First-principles data

r2SCAN+D3(BJ) run on ordered Zr0.5Ti0.5PCl (space group Pm, no. 6) finished: atomic volume = 22.1 A^3/atom
optB88-vdW run on C1 Si3(11-20) slab (space group P3m1, no. 156), 6.8 Å film finished: CBM depth below vacuum = 4.54 eV
DFT (LDA) run on MgZnCl4 (space group C2/m), sheet, 1 layer finished: VBM depth below vacuum = 8.09 eV
revPBE run on rutile molybdenum(IV) oxide (space group P4_2/mnm, no. 136), neutral interstitial oxygen (O_i), 24-atom cell, O-rich (remark: doubtful: it includes the strain energy of another functional's geometry) finished: energy of formation = 0.63 eV
PET-OMat-S (machine-learned potential) run on C1 Ge1 Si1 Sn1 (space group R3m, no. 160), neutral silicon-site vacancy (V_Si), 28-atom cell, from the pure elements finished: energy of formation = 2.40 eV
DFT (LDA) run on Sb4Se3S3 (space group Pmn21) finished: harmonic mean of the directional hole effective masses = 1.314 m_0
DFT-PBE run on Li2Ag (space group R3m), (11-20) surface, 4.4 Å film finished: density of electronic states g(E) within roughly 0.2 eV on either side of the Fermi level = 0.466 states/eV per atom
HSEsol run on akimotoite (magnesium metasilicate) (space group R-3, no. 148), (11-20) facet, 7.1 Å film finished: calculated band gap = 5.32 eV [experimental value: bulk MgSiO3 (enstatite, Pbca): band gap = 8.8 eV (300 K, normal-incidence specular reflectance)]
DFT-PBE run on ZnS (zinc monosulfide), (10-10) surface slab, about 13 Å thick, with O for the outermost S finished: CBM depth below vacuum = 3.99 eV
PET-OMat-S (machine-learned potential) run on HfZrNbTe6 (hafnium zirconium niobium telluride), bromine-for-tellurium substitution (Br_Te) (next to 1 Hf and 2 Zr) in a sheet, 1 in 18 finished: substitution energy E_sub = -0.91 eV
DFT-PBEsol run on Sc2InN3 (space group Pmmm) (remark: doubtful) finished: mean high-frequency relative permittivity = 10.76, direction-averaged n(0) = 3.281
PBE+D3(BJ) run on AgF2 (argentic fluoride) (space group P2_1/c, no. 14), 2D form, 2 layers (remark: doubtful: the gap is so narrow that the bands may be crossed or inverted) finished: calculated band gap = 0.04 eV [experimental value: bulk AgF2 (alpha-AgF2, Pbca): band gap = 2.2 eV (ceramic, spectroscopic ellipsometry)]
DFT-PBE run on Ni2GeSi (space group P21/m), (010) surface, 5.1 Å film finished: γ_surf = 1.53 J m⁻²
DFT-PBE run on TaWSi4 (tantalum tungsten silicide) (space group Cmmm, no. 65), (010) facet, 16.0 Å film (remark: doubtful: it includes the strain energy of another functional's geometry) finished: γ_surf = 2.22 J m⁻²
HSE06@PBE run on AgAuS (space group Cmcm) finished: calculated band gap = 1.22 eV
DFT-PBEsol run on In2GaSb3 (space group Imm2), (010) surface, 13.5 Å film finished: VBM depth below vacuum = 4.45 eV
PW91 run on intermetallic Co4Pd(010) slab (space group Immm, no. 71), 7.1 Å film (remark: doubtful: it includes the strain energy of another functional's geometry) finished: γ_surf = 2.39 J m⁻²
DFT (LDA) run on CsPbBr3 (caesium lead bromide) (space group I4/mcm, no. 140), (100) facet, 11.9 Å film finished: VBM depth below vacuum = 5.91 eV [experimental value: CsPbBr3 (orthorhombic perovskite, Pnma): ionisation energy = 5.61 eV (film, UPS)]
DFT (LDA) run on intermetallic MgAl2 (space group P-3m1, no. 164) finished: lattice constant a = 2.941 Å, c-axis length = 7.091 Å, density ρ = 2.447 g/cc, mean nearest-neighbour (NN) spacing = 2.853 Å, min. internuclear distance = 2.810 Å
DFT (LDA) run on AlSb (space group Cmcm), (100) surface, 8.2 Å film (remark: doubtful: it includes the strain energy of another functional's geometry) finished: γ_surf = 0.69 J m⁻²
PBE+D3(BJ) run on InGaSeTe (space group R3m), Br substituting for Se, 14.3% Br finished: lattice constant a = 4.081 Å, ⟨dNN⟩ (dopant site, 3-fold coordination) = 2.778 Å, per-atom volume change ΔV/V0 = 1.800 %
DFT (r2SCAN) run on TiSiO4 (space group C2/m), neutral Ti vacancy, 36-atom cell finished: mean outward relaxation of the nearest neighbours around the defect = 0.214 Å, max. displacement of host atoms = 2.008 Å
DFT (LDA) run on ScInGa2Se6 (space group P-3m1), neutral Ga-on-Sc antisite, 40-atom cell finished: density of electronic states g(E) within roughly 0.4 eV on either side of the Fermi level = 0.290 states/eV per atom
DFT-PBE run on hcp rhenium(11-20) slab (space group P6_3/mmc, no. 194), 12.4 Å film finished: calculated band gap = 0.00 eV [experimental value: bulk Re (P63/mmc): band gap = 0 eV (a metal, no gap)]